First-principles data

rock salt calcium sulfide
functional: LDA
a-axis length: 5.564 Å
lab value: a = 5.68 Å (NaCl type, 298 K)

C15 SmRh2
functional: PBE0
a-axis length: 7.531 Å
lab value: a = 7.537 Å (powder X-ray diffraction at room temperature)

AlB2-type yttrium diboride
functional: optB86b-vdW
a-axis length: 3.289 Å
cell length c: 3.849 Å
lab value: a = 3.298, c = 3.843 Å (hexagonal)

spinel cobalt chromite (Fd-3m)
functional: MS2
a-axis length: 8.318 Å
lab value: a = 8.328 Å (cubic spinel, ceramic, X-ray diffraction)